| compound | space group | case | method | remark | result | experiment |
|---|---|---|---|---|---|---|
| orthorhombic V4KO10 | Cmcm | - | r2SCAN | - | ΔEf -2.55 eV/atom | - |
| bixbyite In2O3 | Ia-3 | - | PBE | of the electrons alone, at long wavelengths | index of refraction (n) 2.24; optical birefringence 0.000 | refractive index 2.093 (at 589.3 nm, minimum-deviation prism) |
| orthorhombic Rh2Si | Pnma | - | PET-OMATPES (a learned potential that was trained on r2SCAN), at its own relaxed structure and not DFT's | - | V/N 13.2 Å³ per atom | - |
| monoclinic IrNa2O3 | C2/m | - | optB86b-vdW | - | ΔEf -1.34 eV/atom | - |
| Na2CdGe2S6 | Cc | - | vdW-DF2 | - | V/N 26.1 Å³ per atom | volume 23.93 Å³/atom (293 K, diffraction) |
| orthorhombic ZnErCsTe3 | Cmcm | - | revPBE+D3 | - | V/N 34.4 Å³ per atom | volume 35.01 Å³/atom (153 K, diffraction) |
| Te-I | - | on the r2SCAN+rVV10 structure | r2SCANh | - | calculated VBM–CBM gap 0.68 eV | band gap 0.34 eV (bulk) |
| corundum-type V2O3 | R-3c | - | PBE0 | - | lattice parameter a 5.016 Å; unit-cell edge length c 13.857 Å | a = 4.952, c = 14.005 Å (corundum, 298 K) |
| B2 TlBr | - | - | HSEsol | without LO-TO splitting | highest phonon wavenumber at q = 0 (without LO–TO splitting) 36 cm-1 | zone-centre TO phonon 43 cm⁻¹ (table mostly at 300 K) |
| monoclinic AuRbI3 | C2/m | - | HSE06 | - | V/N 44.8 Å³ per atom | volume 40.85 Å³/atom (295 K, diffraction) |
| alpha-MgH2 | P42/mnm | on the r2SCAN structure | HISS | - | calculated VBM–CBM gap 5.48 eV | - |
| D022 Ni3V | I4/mmm | - | r2SCAN | - | spin contribution to the V magnetic moment 0.00 Bohr magnetons; spin contribution to the Ni magnetic moment 0.00 Bohr magnetons | - |
| cubic GaMnFe2 | Fm-3m | - | PBE | - | lattice parameter a 5.695 Å | - |
| B20 CoSi | P2_13 | - | r2SCAN+D3 | - | spin contribution to the Co magnetic moment 0.00 Bohr magnetons | - |
| δ-Ni2Si | - | - | LDA | - | single-crystal elastic constant C33 382 GPa; single-crystal elastic constant C44 62.9 GPa; single-crystal elastic constant C66 74.1 GPa | - |
| monoclinic CePO4 | - | - | LDA | - | calculated VBM–CBM gap 0.00 eV | - |